{"formula": "cubic tellurium", "sg": "Pm-3m", "xc": "PET-MAD-S 1.6 (machine-learned potential)", "GH [GPa]": 8.51, "Hill Young's modulus EH [GPa]": 24.10, "elastic tensor component C11 [GPa]": 90.52, "elastic tensor component C12 [GPa]": 26.43, "elastic tensor component C44 [GPa]": 1.91, "νH": 0.416, "experiment": "Te (P3121): shear modulus = 16.7 GPa (polycrystal, 298 K), Young's modulus = 41 GPa; Te (hexagonal, P3121): Poisson's ratio = 0.33"}
{"formula": "rhombohedral Ge3SiC", "sg": "R3m", "xc": "PET-OMat-S (machine-learned potential)", "GH [GPa]": 52.41, "Hill Young's modulus EH [GPa]": 129.4, "elastic tensor component C11 [GPa]": 143.4, "elastic tensor component C12 [GPa]": 43.63, "elastic tensor component C13 [GPa]": 41.66, "elastic tensor component C33 [GPa]": 197.8}
{"formula": "cubic yttrium monosulphide", "sg": "Fm-3m", "case": "in the LaS lattice", "xc": "PET-MAD-S 1.6 (machine-learned potential)", "GH [GPa]": 31.89, "Hill Young's modulus EH [GPa]": 76.18, "elastic tensor component C11 [GPa]": 92.30, "elastic tensor component C12 [GPa]": 16.17, "elastic tensor component C44 [GPa]": 28.33, "νH": 0.194, "experiment": "YS (Fm-3m): shear modulus = 48.9 GPa (from the elastic constants, on a single crystal); unstrained YS (Fm-3m): Young's modulus = 125.5 GPa (single crystal, isotropic average of ultrasonic single-crystal elastic constants), C11 = 250 GPa, C12 = 20 GPa, C44 = 30 GPa; unstrained YS (NaCl type, Fm-3m): Poisson's ratio = 0.284 (polycrystal)"}
{"formula": "hexagonal diamond (carbon)", "xc": "GFN1-xTB (tight binding)", "GH [GPa]": 513.4, "Hill Young's modulus EH [GPa]": 1164, "total energy with respect to the R-3m structure [meV atom⁻¹]": -187.8, "νH": 0.133, "Vickers hardness predicted by an empirical model [GPa]": 77.52, "experiment": "C (diamond, Fd-3m): shear modulus = 533 GPa (polycrystal, 298 K), Young's modulus = 1000 GPa (298 K), Poisson's ratio = 0.07 (CVD), Knoop hardness = 7000 kgf/mm² (natural)"}